Formula, Symmetry, Case, Method, Remark, Result, expt.
RuRh, "R-3m, No. 166", -, PBE, -, ΔEf 0.05 eV per atom, -
BaHg(1 1 0) surface, "Pm-3m, No. 221", 14.4 Å film, r2SCAN, -, N(E) within ~0.2 eV of EF 0.758 states/eV per atom, -
ordered W0.5Mo0.5P1.5As0.5, "Cm, No. 8", -, r2SCAN+rVV10, -, N(E) within ~0.4 eV of EF 0.331 states/eV per atom, -
WGeSi, Pm, "neutral Si vacancy (next to 4 Ge, 1 Si and 5 W), 24-atom cell", PBE, -, average outward movement of the atoms coordinating the defect site -0.026 Å; maximum host-atom displacement 0.200 Å, -
ordered In0.2Ga0.6Al0.2P(11-20) surface, "R3m, No. 160", 7.8 Å film, PBEsol, -, E_vac − E_CBM 4.23 eV, -
ordered BaZr0.5Ti0.5O3, "P4/mmm, No. 123", -, PBE, doubtful: it includes the strain energy of another functional's geometry, mixing enthalpy with respect to Pm-3m BaTiO3 and Pm-3m BaZrO3 7.920 meV/atom, -
ordered Mg0.5Zn0.5S0.5Se0.5(11-20) surface, "R3m, No. 160", 8.1 Å film, r2SCAN, -, ionization energy 6.36 eV, -
α-GeSe, Pnma, "sheet, 2 layers", HSE06@PBE, -, theoretical min. direct gap 1.508 eV, "GeSe (Pnma): smallest direct gap = 1.52 eV (nanostructure, 4 layers, diffuse reflectance)"
Rb2PdC2, P-3m1, "(11-20) surface, 10.7 Å film", PBEsol, -, surface formation energy 0.31 J m⁻², -
Sc3C2F(11-20) surface, "P-3m1, No. 164", 9.9 Å film, HSE06, -, theoretical min. direct gap 1.304 eV, -
MnZn3(0001) surface, "P63/mmc, No. 194", 6.5 Å film, PBE, -, net magnetization 0.95 μ_B/atom, -
SnHf3O8, "Immm, No. 71", -, PBE, -, theoretical bandgap 2.60 eV, -